Calculated properties

- Ni4BaO8 (R-3m): r2SCAN+U (remark: without LO-TO splitting) highest Γ-point phonon frequency 650 cm⁻¹
- Zr2O(AsO4)2 (Cmce): r2SCAN (remark: without LO-TO splitting) highest Γ-point phonon frequency 1047 cm⁻¹
- NbCrF6 (P-1): r2SCAN+U (remark: without LO-TO splitting) highest Γ-point phonon frequency 601 cm⁻¹
- SnBiSbO6 (P-31c): r2SCAN (remark: without LO-TO splitting) highest Γ-point phonon frequency 664 cm⁻¹
- Al3Ru4B2 (P4/mmm): r2SCAN (remark: without LO-TO splitting) highest Γ-point phonon frequency 643 cm⁻¹
- La2CuTiS5 (Cmc21): r2SCAN (remark: without LO-TO splitting) highest Γ-point phonon frequency 346 cm⁻¹
- V3InO9 (C2/c): r2SCAN (remark: without LO-TO splitting) highest Γ-point phonon frequency 1034 cm⁻¹
- lithium tetraborate (I41cd): r2SCAN (remark: without LO-TO splitting) highest Γ-point phonon frequency 1506 cm⁻¹ [measured: highest zone-centre phonon 1428 cm⁻¹ (Raman scattering)]
- TiCr2FeO6 (P1): r2SCAN+U (remark: without LO-TO splitting) highest Γ-point phonon frequency 676 cm⁻¹
- AgCuHgSnS4 (I-4): r2SCAN (remark: without LO-TO splitting) highest Γ-point phonon frequency 334 cm⁻¹
- ScNiON (P4/mmm): r2SCAN (remark: without LO-TO splitting) highest Γ-point phonon frequency 557 cm⁻¹
- Ca6Ge2NF (Fm-3m): r2SCAN (remark: has imaginary modes; without LO-TO splitting) highest Γ-point phonon frequency 471 cm⁻¹
- tin monosulfide (P-1): r2SCAN+rVV10 (remark: without LO-TO splitting) highest Γ-point phonon frequency 255 cm⁻¹
- C8H20Cu3N2O14P4 (P-1): r2SCAN+rVV10 (remark: without LO-TO splitting) highest Γ-point phonon frequency 3288 cm⁻¹
- Ga3AsSe3 (Cm): r2SCAN+rVV10 (remark: without LO-TO splitting) highest Γ-point phonon frequency 295 cm⁻¹
- Ruddlesden-Popper strontium orthostannate (I4/mmm): r2SCAN (remark: without LO-TO splitting) highest Γ-point phonon frequency 712 cm⁻¹
- matlockite (PbClF) (P4/nmm): r2SCAN (remark: without LO-TO splitting) highest Γ-point phonon frequency 293 cm⁻¹
- Sn2BaIF5 (Pmma): r2SCAN (remark: has imaginary modes; without LO-TO splitting) highest Γ-point phonon frequency 462 cm⁻¹
- PtLaSr2O6 (P21/c): r2SCAN (remark: without LO-TO splitting) highest Γ-point phonon frequency 693 cm⁻¹
- InAuY (P-62m): r2SCAN (remark: without LO-TO splitting) highest Γ-point phonon frequency 171 cm⁻¹
- CoNa6Se4 (P63mc): r2SCAN (remark: without LO-TO splitting) highest Γ-point phonon frequency 233 cm⁻¹
- B1 rubidium bromide: r2SCAN+rVV10 (remark: without LO-TO splitting) highest Γ-point phonon frequency 96 cm⁻¹ [measured: RbBr (Fm-3m): highest zone-centre phonon 88 cm⁻¹ (film, far-infrared transmission)]
- Ca2BO3Cl (P21/c): r2SCAN (remark: without LO-TO splitting) highest Γ-point phonon frequency 1347 cm⁻¹
- Ag2CrF6 (P-1): r2SCAN+U (remark: without LO-TO splitting) highest Γ-point phonon frequency 554 cm⁻¹
- AlHf2 (I4/mcm): r2SCAN (remark: without LO-TO splitting) highest Γ-point phonon frequency 418 cm⁻¹
- Bi4Ni4Zr3 (I-42m): r2SCAN (remark: without LO-TO splitting) highest Γ-point phonon frequency 222 cm⁻¹
- NbTiF6 (I4/mmm): r2SCAN+U (remark: has imaginary modes; without LO-TO splitting) highest Γ-point phonon frequency 547 cm⁻¹
- Eu6BaH2Si3B6O26 (P6mm): r2SCAN (remark: has imaginary modes; without LO-TO splitting) highest Γ-point phonon frequency 3648 cm⁻¹
- CuAgCa2F8 (P-1): r2SCAN (remark: without LO-TO splitting) highest Γ-point phonon frequency 499 cm⁻¹
- SrAl2Si2 (P-3m1): r2SCAN (remark: without LO-TO splitting) highest Γ-point phonon frequency 372 cm⁻¹
- PtCaSr2O6 (P21/c): r2SCAN (remark: without LO-TO splitting) highest Γ-point phonon frequency 708 cm⁻¹
- BaV4O8 (C2/m): r2SCAN+U (remark: has imaginary modes; without LO-TO splitting) highest Γ-point phonon frequency 649 cm⁻¹